Simulation summary

CdZnTe2 (#160), Mn_Zn, dopant: Mn, 25%
functional: DFT-PBE
lattice constant a: 4.537 Å
lattice constant c: 22.28 Å
mean distance from the doped site to its 4 nearest neighbours: 2.748 Å
change in volume per atom: 0.665 %

In4GaAlN6 (#156), Sn_In (site 1 of 4), dopant: Sn, 6.25%
functional: DFT (LDA)
lattice constant a: 3.364 Å
lattice constant c: 16.57 Å
mean distance from the doped site to its 4 nearest neighbours: 2.063 Å
change in volume per atom: 0.386 %

KRbAl2Ge2O8 (#143)
functional: DFT-PBE
lattice constant a: 5.356 Å
lattice constant c: 9.142 Å

Fe3Co4Ni5 (#6), Ru_Co (next to 3 Co, 4 Fe and 5 Ni), 1 of 8 replaced
functional: DFT-PBEsol
lattice constant a: 4.933 Å
lattice constant b: 3.523 Å
lattice constant c: 7.795 Å
mean distance from the doped site to its 12 nearest neighbours: 2.499 Å
change in volume per atom: 1.260 %

Au3Ag2 (#71)
functional: DFT-PBEsol
lattice constant a: 2.854 Å
lattice constant b: 4.091 Å
lattice constant c: 14.40 Å
density: 15.93 g/cm³
mean distance to the nearest neighbour: 2.854 Å
shortest distance between two atoms: 2.854 Å

NaCoCl3 (#63)
functional: DFT-PBEsol
lattice constant a: 3.558 Å
lattice constant b: 12.04 Å
lattice constant c: 8.949 Å

BiSbS2I2 (#31)
functional: PBE+D3(BJ)
lattice constant a: 4.101 Å
lattice constant b: 8.440 Å
lattice constant c: 10.19 Å
density: 6.110 g/cm³
mean distance to the nearest neighbour: 2.773 Å
mean spacing of the layers: 8.440 Å

beta-MoGe2
functional: DFT-PBE
lattice constant a: 3.335 Å
lattice constant c: 8.286 Å
density: 8.695 g/cm³
mean distance to the nearest neighbour: 2.691 Å
shortest distance between two atoms: 2.680 Å
measured: a = 3.313, c = 8.195 Å (β, X-ray diffraction), density 8.91 g/cm³ (β, MoSi2 type, calculated from X-ray cell)

Sn3SeTe2 (P-3m1), Sb substituting for Se, under -0.75% of biaxial strain in the (0001) plane ({111} on the underlying cubic axes), 1 in 4
functional: DFT-PBEsol
lattice constant a: 4.341 Å
lattice constant c: 10.80 Å
mean distance from the doped site to its 6 nearest neighbours: 3.022 Å
change in volume per atom: 0.500 %

GaAl5P3As3 (P1), Sb substituting for As (site 2 of 3), 1 in 6
functional: DFT-PBE
lattice constant a: 3.999 Å
lattice constant b: 6.935 Å
lattice constant c: 10.57 Å
mean distance from the doped site to its 4 nearest neighbours: 2.601 Å
change in volume per atom: 2.068 %

Zr2GeSiO8 (#82)
functional: DFT-PBEsol
lattice constant a: 4.802 Å
lattice constant c: 10.51 Å
density: 5.636 g/cm³
mean distance to the nearest neighbour: 1.789 Å
mean distance from Zr to its 8 nearest neighbours: 2.199 Å

VNbN2 (#156)
functional: DFT-PBE
lattice constant a: 3.107 Å
lattice constant c: 5.722 Å
density: 5.965 g/cm³
mean distance to the nearest neighbour: 1.910 Å
shortest distance between two atoms: 1.842 Å

Si (#217)
functional: DFT-PBE
lattice constant a: 10.11 Å

Si3GeO8 (#1), Al_Si (site 1 of 3), 1 of 6 replaced
functional: DFT-PBE
lattice constant a: 5.044 Å
lattice constant b: 7.219 Å
lattice constant c: 7.330 Å
mean distance from the doped site to its 4 nearest neighbours: 1.747 Å
change in volume per atom: 2.713 %

C (Fd-3m)
functional: DFT-PBE
lattice constant a: 3.568 Å
density: 3.513 g/cm³
mean distance to the nearest neighbour: 1.545 Å
shortest distance between two atoms other than H: 1.545 Å
measured: a = 3.57 Å (diamond, experimental reference value), density 3.51 g/cm³ (diamond, 298 K, type I)

NbWS2Se2 (#187), Bi_Nb, 1 of 4 replaced
functional: PBE+D3(BJ)
lattice constant a: 3.302 Å
lattice constant c: 12.62 Å
mean distance from the doped site to its 6 nearest neighbours: 2.809 Å
change in volume per atom: 3.445 %

TiCo2NiSi2 (Pmc21), Al substituting for Si (next to 5 Co, 3 Ni, 2 Si and 2 Ti), 25% Al
functional: DFT-PBEsol
lattice constant a: 3.512 Å
lattice constant b: 7.612 Å
lattice constant c: 5.199 Å
mean distance from the doped site to its 12 nearest neighbours: 2.571 Å
change in volume per atom: 1.335 %

CdHg3Se4 (#111), biaxially strained by -0.5% in the (001) plane
functional: DFT-PBEsol
lattice constant a: 6.102 Å
lattice constant c: 6.167 Å

CsCl-type NiMn
functional: DFT-PBEsol
lattice constant a: 2.870 Å
density: 7.982 g/cm³
mean distance to the nearest neighbour: 2.485 Å
mean distance from Ni to its 8 nearest neighbours: 2.485 Å
measured: a = 2.98 Å (diffraction)

AlSb (F-43m), Pb substituting for Al, 12.5% Pb
functional: DFT-PBEsol
lattice constant a: 6.251 Å
mean distance from the doped site to its 4 nearest neighbours: 2.906 Å
change in volume per atom: 4.069 %

SnPtS2Se2 (#156), Sb_Sn, 1 of 4 replaced
functional: PBE+D3(BJ)
lattice constant a: 3.702 Å
lattice constant c: 11.06 Å
mean distance from the doped site to its 6 nearest neighbours: 2.692 Å
change in volume per atom: -0.005 %

Ti3Nb3Al2C4 (#156)
functional: DFT (r2SCAN)
lattice constant a: 3.108 Å
lattice constant c: 18.77 Å

SnSiO4 (#4), Cl_O (site 3 of 8), 1 of 16 replaced
functional: DFT-PBEsol
lattice constant a: 7.594 Å
lattice constant b: 7.679 Å
lattice constant c: 7.597 Å
mean distance from the doped site to its 2 nearest neighbours: 2.230 Å
change in volume per atom: 4.976 %

c-BN
functional: DFT (r2SCAN)
lattice constant a: 3.610 Å
measured: a = 3.616 Å (c-BN, 298 K, X-ray structural analysis)

Ge4STeSe2 (Pm), Al substituting for Ge (site 2 of 4), 1 in 16
functional: rVV10
lattice constant a: 4.513 Å
lattice constant b: 3.951 Å
lattice constant c: 11.41 Å
mean distance from the doped site to its nearest neighbour: 2.304 Å
change in volume per atom: -0.892 %

InGa2Sb3 (#156), Te_Sb (next to 3 Ga and 1 In), 1 of 12 replaced
functional: DFT-PBE
lattice constant a: 4.534 Å
lattice constant c: 11.03 Å
mean distance from the doped site to its 4 nearest neighbours: 2.882 Å
change in volume per atom: 1.581 %

Cd3In2SnO8 (#1), Hg_In (7-fold site), 1 of 4 replaced
functional: DFT-PBEsol
lattice constant a: 3.442 Å
lattice constant b: 6.432 Å
lattice constant c: 9.375 Å
mean distance from the doped site to its 7 nearest neighbours: 2.485 Å
change in volume per atom: 1.550 %

Mg2SnSiN4 (#82), Sb_Si, 1-in-4 doping, with +3% equibiaxial strain parallel to (001)
functional: DFT-PBEsol
lattice constant a: 4.852 Å
lattice constant c: 8.740 Å
mean distance from the doped site to its 4 nearest neighbours: 2.035 Å
change in volume per atom: 4.045 %

TlGaAlP3 (#44)
functional: DFT-PBE
lattice constant a: 4.015 Å
lattice constant b: 4.024 Å
lattice constant c: 17.18 Å
density: 4.713 g/cm³
mean distance to the nearest neighbour: 2.433 Å
shortest distance between two atoms: 2.392 Å

orthorhombic CaF2
functional: DFT-PBE
lattice constant a: 6.012 Å
lattice constant b: 3.645 Å
lattice constant c: 7.081 Å
density: 3.342 g/cm³
mean distance to the nearest neighbour: 2.337 Å
shortest distance between two atoms: 2.333 Å
measured: a = 6.018, b = 3.614, c = 7.023 Å (single crystal, single-crystal X-ray diffraction, on the paper's own axes); CaF2 (fcc, Fm-3m): density 3.181 g/cm³

ZnSnO3 (#12), Ga_Zn, 1 of 6 replaced
functional: DFT-PBE
lattice constant a: 11.46 Å
lattice constant b: 3.274 Å
lattice constant c: 8.493 Å
mean distance from the doped site to its 4 nearest neighbours: 1.904 Å
change in volume per atom: 1.627 %

ZrCoH3 (Cmcm)
functional: DFT-PBE
lattice constant a: 3.533 Å
lattice constant b: 10.38 Å
lattice constant c: 4.321 Å
density: 6.418 g/cm³
mean distance to the nearest neighbour: 1.748 Å
shortest distance between two atoms: 1.613 Å
measured: a = 3.527, b = 10.463, c = 4.343 Å (powder, 298 K, diffraction, on the paper's own axes), density 6.5 g/cm³